Within vdW-DF-cx, thallium mononitrate (TlNO3) (space group R3m) (remark: doubtful: it relaxed to a cell whose proportions differ from the given one's by over 8%) is found to have a calculated minimum vertical band gap of 2.661 eV.

Within r²SCAN-L, B2PAs (space group Pmc21) (+2.4% biaxial strain in the (001) plane) is found to have a calculated minimum vertical band gap of 1.185 eV.

MoWS2Se2 (space group Cm) was studied in r²SCAN+rVV10, where its E_mix (ref. MoSSe and WSSe, both Cm) equals -2.364 meV atom⁻¹.

VWMoSi6 (space group Fmm2) was studied in PET-MAD-S 1.6 (machine-learned potential), where its V/N equals 13.0 A^3/atom.

Within HSE06 hybrid DFT, MoRhNi (space group P63/mmc) (on the lattice of TaRhNi) is found to have a density of electronic states g(E) within roughly 0.2 eV on either side of the Fermi level of 0.539 states/eV per atom, a spin polarization P close to the Fermi level of 19.35 % and a highest spin moment of any atom of 0.703 μ_B.

Within DFT (PBEsol), calcium monoaluminate (CaAl2O4) (space group Fd-3m) is found to have an elastic tensor component C44 of 87.65 GPa, a ν_VRH of 0.366, an isotropic aggregate VP of 8.257 km s⁻¹, an isotropic aggregate VS of 3.798 km s⁻¹ and a ΘD (elastic) of 577.0 K.

Hf3Se2 (space group I4/mmm) was studied in BEEF-vdW, where its V/N equals 22.1 A^3/atom.

Ti4BN3 (space group R-3m) was studied in PET-OMAD-S (machine-learned potential), where its lowest optical-branch frequency at the BZ center (negative for an imaginary mode) equals 169.6 cm⁻¹.

K2LiScI3Br3 (space group Cm) was studied in r2SCAN meta-GGA (remark: doubtful), where its conduction-band effective mass equals 2.32 mₑ.

Ti2InN (space group R-3m) was studied in rev-vdW-DF2, where its V/N equals 14.6 A^3/atom.

Within r2SCAN meta-GGA, CaB2S4 (space group Cccm) (remark: without LO-TO splitting) is found to have a highest phonon wavenumber at q = 0 (without LO–TO splitting) of 800 cm⁻¹.

AlB3P2As2 (space group P3m1) (+2% biaxial strain in the (0001) plane) was studied in HSE06 hybrid DFT (remark: without LO-TO splitting), where its highest phonon wavenumber at q = 0 (without LO–TO splitting) equals 767 cm⁻¹.

Within PET-OMAD-S+D3(BJ) (machine-learned potential), Na2Li2CaP2 (space group R-3m) (-0.8% uniaxial strain along [1-100]) is found to have an elastic strain energy of 0.325 meV atom⁻¹ and a longitudinal stress in uniaxial tension (+) or compression (−) of -0.733 GPa.

TiCu2Ir (space group Fm-3m) was studied in r²SCAN-L, where its V/N equals 13.4 A^3/atom.

CaMnRhP2 (space group I-4m2) (-1% uniaxial strain along [100]) was studied in DFT (PBEsol), where its V/N equals 14.9 A^3/atom.

Sn2TiSe4Te2 (space group C2/m) (at 1.5 GPa) was studied in HSE06+D3(BJ), where its density of electronic states g(E) within roughly 0.2 eV on either side of the Fermi level equals 0.250 states/eV per atom.

Within HISS, Ta4Nb4Ni3Pd (space group I4mm) is found to have a V/N of 15.7 A^3/atom.

Ti4CN2 (space group I4/mmm) (on the lattice of Hf4CN2) was studied in optB86b-vdW, where its density of electronic states g(E) within roughly 0.2 eV on either side of the Fermi level equals 0.768 states/eV per atom.

zircon lutetium vanadate (at 6 GPa) was studied in r2SCAN meta-GGA, where its V/N equals 12.3 A^3/atom. In the lab, LuVO4 (I41/amd) at ambient pressure shows a volume of 12.80 Å³/atom (298 K, diffraction).

Within DFT (PBEsol), AuLi2Zn (space group F-43m) is found to have a ΔEf of -0.42 eV atom⁻¹.

CdZn6S7 (space group R3m) was studied in PBE0, where its lowest optical-branch frequency at the BZ center (negative for an imaginary mode) equals 32.91 cm⁻¹.

Ti2MoCu (space group Fm-3m) was studied in DFT (PBEsol), where its room-temperature resistivity equals 17.1 μΩ·cm.

Na2Bi2O2SSe (space group P4mm) (+1.5% uniaxial strain along [001], other dimensions held) was studied in r²SCAN+D4, where its elastic strain energy equals 1.256 meV atom⁻¹ and its longitudinal stress in uniaxial tension (+) or compression (−) equals 1.407 GPa.

Within DFT (PBEsol), Sc2NiAg (space group Fm-3m) is found to have a bulk elastic modulus of 105 GPa.

CoAsTe (space group Pmn21) (on the lattice of IrAsTe) was studied in LAK, where its density of electronic states g(E) within roughly 0.2 eV on either side of the Fermi level equals 0.097 states/eV per atom.

Within HSE06 hybrid DFT, LuCoSi (space group P4/nmm) is found to have a ΔEf of -0.65 eV atom⁻¹.

Within r2SCAN meta-GGA, SrIn2PbCl6 (space group R3) is found to have a V/N of 33.7 A^3/atom.

Within DFT-LDA, C38-type manganese aluminum germanide (+2% biaxial strain in the (110) plane) is found to have a V/N of 14.3 A^3/atom. As measured, unstrained MnAlGe (P4/nmm) has a volume of 15.15 Å³/atom (diffraction).

Within PET-OMAD-S (machine-learned potential), Cd2SeTe (space group I-42d) is found to have a V/N of 31.1 A^3/atom.

Within vdW-DF-cx, TiMoP (space group Pmmn) is found to have a density of electronic states g(E) within roughly 0.2 eV on either side of the Fermi level of 0.653 states/eV per atom.

Zr3IrNi2Zn3 (space group P-62m) was studied in BEEF-vdW, where its V/N equals 16.4 A^3/atom.

Hg2Zn2Se3Te (space group Cm) was studied in r2SCAN meta-GGA, where its ΔEf equals -0.48 eV atom⁻¹.